* Ga₂Co₄Y₂La (No. 12), +2.25% uniaxial strain along [001]: PBEsol+DMFT largest persistent d-electron local moment in the paramagnet 0.435 Bohr magnetons, maximum instantaneous local moment of a d shell 1.502 Bohr magnetons, QP mass enhancement 1.558
* AgLaC (No. 129), on the lattice of LaAgO: DFT-PBEsol theoretical VBM–CBM gap 0.0 eV
* TlMnF3 (Pm-3m), +2% uniaxial strain along [001]: WC net spin moment 0.0 Bohr magnetons per atom
* Sn₂Hg₃Se₅ (No. 139): PET-OMat-S (machine-learned potential) bulk modulus K 51 GPa
* AlSc₆N₇ (No. 139), at 1.5 GPa: DFT-PBEsol density of states N(E) averaged over approximately E_F ± 0.4 eV 0.035 states/eV per atom
* C₂₆H₁₂Se₈ (No. 2), on the lattice of C26H12S8: TM theoretical VBM–CBM gap 1.1 eV
* Cu₃Au₂Y₃ (No. 189): PET-OMat-S (machine-learned potential) formation energy -0.5 eV atom⁻¹
* SnIn₅Ru₆ (No. 65), +1% biaxial strain in the (001) plane: DFT-PBEsol density of states N(E) averaged over approximately E_F ± 0.4 eV 0.978 states/eV per atom, strain energy 2.436 meV atom⁻¹, direction-averaged in-plane stress σ_ip (positive for tension) 2.497 GPa
* antiperovskite SnSr₃O, -1% biaxial strain in the (001) plane: DFT-PBEsol theoretical VBM–CBM gap 0.0 eV
* MnCrAs (No. 129): vdW-DF2 (remark: doubtful) density of states N(E) averaged over approximately E_F ± 0.2 eV 1.169 states/eV per atom, near-E_F spin polarization 4.03 %, maximum spin magnetic moment on a single atom 2.182 Bohr magnetons, spin-orbit-induced magnetic anisotropy energy (positive for an easy axis) -0.066 meV atom⁻¹, MAE per unit volume (positive for easy-axis anisotropy) -0.812 MJ/m³, orbital magnetic moment μ_L of the most magnetic species 0.017 Bohr magnetons; vs expt.: MnCrAs (Cu2Sb type, P4/nmm): ordered moment = 3.14 μB (for Mn, M(II) site, mainly Mn)
* beta-tin selenide, -1.5% biaxial strain in the (001) plane: DFT (LDA) (remark: doubtful: the gap is so narrow that the bands may be crossed or inverted) theoretical smallest direct gap 0.240 eV; vs expt.: unstrained SnSe (orthorhombic layered Pmcn, Pnma): smallest direct gap = 1.05 eV (300 K, polarised white-light reflection/transmission)
* ordered HfGa₀.₅Al₁.₅ (No. 166): BEEF-vdW (remark: doubtful) density of states N(E) averaged over approximately E_F ± 0.2 eV 0.324 states/eV per atom
* K2Te5 (C2/m): DFT-PBEsol formation energy -0.5 eV atom⁻¹
* Mo3WTe8 (Imm2): r2SCAN+rVV10 a-axis length 3.547 Å, unit-cell parameter b 28.42 Å, unit cell dimension c 6.143 Å, theoretical density 8.007 g/cm^3, mean NN distance 2.724 Å, minimum first-shell distance around Te 2.723 Å
* copper selenophosphate (No. 31), -3% biaxial strain in the (001) plane: DFT-r2SCAN direction-averaged in-plane stress σ_ip (positive for tension) -4.579 GPa
* ordered In₀.₂₅Al₀.₇₅Te (No. 186): HSE06+D3(BJ) strong optical absorption onset E_onset at 10 μm⁻¹ 2.932 eV, optical reflectivity at a wavelength of 589 nm 26.53 %, n at 589 nm 3.124, 589 nm extinction coefficient 0.015, n at 193 nm 1.363, 193 nm extinction coefficient 2.643